- HgAgSI in P2_12_12_1: r2SCAN+D4 volume per atom 29.3 A^3/atom; vs experiment: HgAgSI (Pmma): volume 29.06 Å³/atom (diffraction)
- Si4SOSe6 in Cm: rVV10 volume per atom 26.2 A^3/atom
- TeS2 in C2: r2SCAN+D3(BJ)-ATM+SOC volume per atom 27.5 A^3/atom
- bcc tantalum metal: SCAN volume per atom 17.6 A^3/atom; vs experiment: volume 18.06 Å³/atom (diffraction)
- Hg4Cd3ZnTe8 in Cm: PET-OMAD-S (machine-learned potential) volume per atom 33.6 A^3/atom
- Zn2Hg2SeTe3 in P3m1: Stillinger-Weber (force field) volume per atom 29.6 A^3/atom
- InCdZnNaS4 in Cm: r²SCAN volume per atom 24.2 A^3/atom
- Hf4Mo3 in C2/m: r²SCAN volume per atom 18.8 A^3/atom
- Zn4Ni2Sc5Y in C2/m: MACE-MPA-0 (machine-learned potential) volume per atom 18.4 A^3/atom
- CuPd2Ta in P4/mmm: N12 volume per atom 14.6 A^3/atom
- Ag4V3 in Fmmm: SevenNet-l3i5 (machine-learned potential) (remark: doubtful: the cells may differ in a second way, such as a distortion that only some of them made, so their differences needn't come from the stated change) volume per atom 15.7 A^3/atom
- AuRhMn2Sb2 in P-4m2: BEEF-vdW volume per atom 21.1 A^3/atom
- NbCoSi in F-43m: OFR2 volume per atom 14.5 A^3/atom
- Zn2CdMg2Se5 in I-4m2: GGA-PBEsol volume per atom 24.9 A^3/atom
- AlInV4C2 in P-6m2: GGA-PBEsol volume per atom 12.3 A^3/atom
- Zn2CaTeO6 in R3: GGA-PBEsol volume per atom 11.8 A^3/atom
- Mo2Ta5 in I4/mmm: GGA-PBEsol volume per atom 16.9 A^3/atom
- Sc7BiO4S8 in I4mm: rev-vdW-DF2 volume per atom 17.7 A^3/atom
- RuCs2F2IBr3 in Fmm2: SevenNet-0 (machine-learned potential) (remark: doubtful: it relaxed to a cell whose proportions differ from the given one's by over 8%) volume per atom 34.6 A^3/atom
- Zn3Hg2Se3Te2 in Cm: GGA-PBEsol volume per atom 27.0 A^3/atom
- PdPt2CaSr3 in R3m: SOGGA11 volume per atom 29.3 A^3/atom
- Cr8Co in C2/m: GGA-PBEsol volume per atom 11.1 A^3/atom
- Al3CoPt in P2_1/m: r²SCAN volume per atom 14.7 A^3/atom
- SnGe2 in Cmcm: GGA-PBEsol volume per atom 26.5 A^3/atom